Simulation summary

r²SCAN+rVV10 gives MgTiSb₂F₁₂ (space group P3) a computed minimum direct band gap of 4.02 eV.

the Boltzmann equation for a metal (r²SCAN, scaled by Ziman's formula, with PBEsol's spin-orbit correction) gives kagome metal CsTi₃Bi₅ (spin-orbit: if heavy) an electrical resistivity due to phonon scattering at 77 K in the Ziman approximation, using r2SCAN with any correction for spin-orbit interaction of 8.24 μΩ cm.

r²SCAN+rVV10 predicts that the (210) surface of SnSb2 (space group Cmmm) has a γ_surf of 0.53 J/m2.

r²SCAN+rVV10 predicts that Cs₆SBr(0 2 1) surface (space group C2/m) has a γ_surf of 0.14 J/m2.

HSE06 predicts that sulvanite-type Cu₃TaSe₄ (space group P4̄3m) has a computed bandgap energy of 2.47 eV. In experiments on it, the band gap is 2.36 eV (powder, optical measurement).

Boltzmann equation in the hybrid HSE06 gives CaFeN (space group P4/mmm) (temperature: 300) a mean frequency-normalised phonon linewidth at 300 K from HSE06 Boltzmann transport of 0.76 % and a wave-like tunneling fraction of κ_L at 300 K from the Boltzmann transport equation with HSE06 of 0.47 %.

r²SCAN+rVV10 gives barium lead selenide (BaPb₄Se₅) (space group I4/m) a mass density of 7.44 g/cc, a ΔE vs. competing phases of 12 meV atom⁻¹ and an atomization energy per atom of 3.82 eV/atom.

DD-r²SCANH with spin-orbit coupling predicts that rubidium tin iodide (Rb₆SnI₈) (space group R3̄) has a computed bandgap energy of 4.72 eV.